First-principles data

Ti2SiO2 (I-4m2) / PBE+D3(BJ) / energy of formation: -1.5 eV per atom
Ga₄SbAs₂P (P-42m) / PET-OMat-S (machine-learned potential) / energy of formation: -0.3 eV per atom
ZrNiGe2Si2 (C2) / PBE (remark: doubtful: it includes the strain energy of another functional's geometry) / energy of formation: -0.1 eV per atom
NaLaSn₂S₆ (P4/mmm) / PET-OMat-S (machine-learned potential) / energy of formation: -0.7 eV per atom
ZrVWC₂ (R3m) / PBEsol / energy of formation: -0.4 eV per atom
copper indium diselenide (I4₁/amd) / PBEsol / energy of formation: -0.3 eV per atom [observed: CuInSe2 (I-42d): formation enthalpy = -200 kJ/mol, or -0.52 eV/atom]
lithium tantalate (P4/mbm) / SevenNet-l3i5+D3(BJ) (machine-learned potential) / energy of formation: -2.7 eV per atom [observed: LiTaO3 (rhombohedral, R3c): formation enthalpy = -2.935 eV/atom (powder, 298 K, oxide melt solution calorimetry with thermochemical cycle)]
Au₂Ta₂P₃Cl₃ (Amm2) / PBE / energy of formation: -0.4 eV per atom